With r2SCAN, we obtain for Rb2PtP2 (Cmcm) a volume per atom of 29.0 A^3/atom.
Calculations on SmMgSn (I4/mmm) with r2SCAN (remark: 4f moments left out) yield a net spin moment of 0.00 μ_B/atom.
With r²SCAN, from the Fermi surface, we obtain for beta-Ca a mean intraband plasma frequency of 4.79 eV.
With DD-r²SCANH with spin-orbit coupling, we obtain for HgAl2O4 (C2/m) a bandgap difference (lowest direct − fundamental, DD-r2SCANH) of 0.02 eV.
With r2SCAN, we obtain for TiCrSi (P4/nmm) a net spin moment of 0.00 μ_B/atom.
Calculations on CrVO4 (Cc) with r²SCAN+rVV10 yield a volume per atom of 9.8 A^3/atom. Measurements on CrVO4 (Cmcm) find a volume of 11.38 Å³/atom (diffraction).
Calculations on SrPd2ZnGa (I4mm) with r2SCAN yield a net spin moment of 0.00 μ_B/atom.
Calculations on B1 MnO with r2SCAN yield a shear modulus μ of 62 GPa and a Young's modulus (Y) of 165 GPa. When it is measured, the shear modulus is 69 GPa (rock salt, single crystal, 280 K, Hill average from single-crystal constants, ultrasonic pulse) and the Young's modulus is 176 GPa (polycrystal, 298 K).
Calculations on K2TlGdO4 (R-3m) with r2SCAN yield a calculated direct gap Eg^dir of 1.35 eV.
Calculations on Cs4MgI6 (Im-3m) with r²SCAN+rVV10 yield a net spin moment of 0.00 μ_B/atom.
With PBE, we obtain for Np2Pt2In (P4/mbm) a calculated electronic band gap of 0.00 eV.
With an optimally tuned hybrid (PBE-based), we obtain for Ca2CuO2Cl (R-3m) an optimally tuned short-range exact-exchange fraction of 27.5 % and a spread of the Wannier function used for tuning of 1.30 Å².